First-principles data

α-ZnP2 [P43212] by PBE -> theoretical energy band gap 1.42 eV; vs experiment: band gap 2.22 eV (4.2 K, indirect absorption edge)
Mn6MgInC2 [Fm-3m], no spin by LDA -> electronic DOS in a window of about ±0.2 eV centered on the Fermi energy 1.927 states/eV per atom
LiHNb2O6 [R3] by WC (remark: doubtful: the k-points may have missed a band edge, or a crossing of bands) -> CBM effective mass 1.77 m0
AgCuNiSn [Pmm2, orthorhombic] by PBE -> electronic DOS in a window of about ±0.2 eV centered on the Fermi energy 0.408 states/eV per atom
ordered BaHg0.5Zn0.5O2 [P2, monoclinic] by PBE -> average volume per atom 19.1 Å3/atom
CdHgAsBr [P3m1] by PBE+D3(BJ) -> density 6.106 g/cm3, average distance from each atom to its closest neighbor 2.661 Å, cell length a 4.487 Å, c lattice constant 7.296 Å, average distance from the Br site to its 3 nearest neighbors 2.883 Å
BrMg2P [P-6m2, hexagonal] by r²SCAN -> formation energy per atom -0.91 eV atom⁻¹
GeN2OSi [Cm, monoclinic] by HSE06@PBE -> theoretical direct band gap 4.792 eV
TiO2-II [Pbcn] by PBEsol -> average volume per atom 10.2 Å3/atom; vs experiment: TiO2 (P42/mnm): volume 10.41 Å³/atom (diffraction)
Ge2O6SnTi [P4mm, tetragonal] by PBEsol -> average volume per atom 12.8 Å3/atom
ordered Sr0.5Ca0.5S [P4/mmm, tetragonal] by WC -> orientationally averaged effective hole mass (harmonic average) 0.496 m0
N4Si2Ti [R3m, rhombohedral] by PET-MAD-S 1.6 (machine-learned potential) -> average volume per atom 9.2 Å3/atom